DFT results

K₃Sb (potassium antimonide) (P6₃/mmc) by r2SCAN+rVV10 (remark: doubtful: it includes the strain energy of another functional's geometry) → formation energy -0.55 eV per atom; vs observed: formation enthalpy = -188 kJ/mol (hexagonal DO18, 298 K)
low cristobalite (silica), (100) facet, thickness t = 12.7 Å by DFT (PBE) → ionization potential (IP) 7.25 eV; vs observed: SiO2 (amorphous): ionisation energy = 9.4 eV
Na₂AgIn₃S₆ (C2/m) by DFT (PBEsol) → direction-averaged hole mass mh (harmonic mean) 0.460 m_e, Voigt–Reuss–Hill shear modulus 29.82 GPa, E_Hill 76.71 GPa, highest zone-center phonon frequency of the computed cell 285.5 cm-1, energy of mixing ΔE_mix (reference states: NaInS₂ and AgInS₂, both in space group R3̄m) -0.843 meV per atom, νH 0.286
In₂TeSe (R3m) by PBE+D3(BJ) → atomic volume 32.1 A^3/atom
C54 TiGe2 (Fddd) by PET-OMat-S (machine-learned potential) → atomic volume 16.2 A^3/atom; vs observed: volume = 15.97 Å³/atom (diffraction)
Ge4S3Se5 (C2) by PBE0@PBE → theoretical band gap Eg 3.45 eV
Cr₃Si (trichromium silicide) (Fm3̄m), (110) facet, thickness t = 8.0 Å by vdW-DF-cx (remark: doubtful) → workfunction 4.75 eV; vs observed: Cr3Si (phase not stated): work function = 3.23 eV (1400 K, thermionic emission)
RuPt₂RhNi₂ (C2) by DFT (PBE) (remark: doubtful: it includes the strain energy of another functional's geometry) → energy of mixing ΔE_mix (reference states: RuRh₃Ni₂ and RuPt₃Ni₂, both in space group C2/m) -7.289 meV per atom
InGa2As3 (Imm2) by SevenNet-l3i5 (machine-learned potential) → formation energy -0.31 eV per atom
In2GaSbAs2 (P3m1), (11-20) surface, 6.6 Å film by PBE+D3(BJ) → ionization potential (IP) 4.79 eV
epsilon-Ag₃Sn (100) surface (Pmmn), thickness t = 7.2 Å by DFT (PBE) → workfunction 4.43 eV
PbSnO₂ (110) surface (Imma), thickness t = 7.9 Å by HSE06@PBE → CBM depth below vacuum 3.04 eV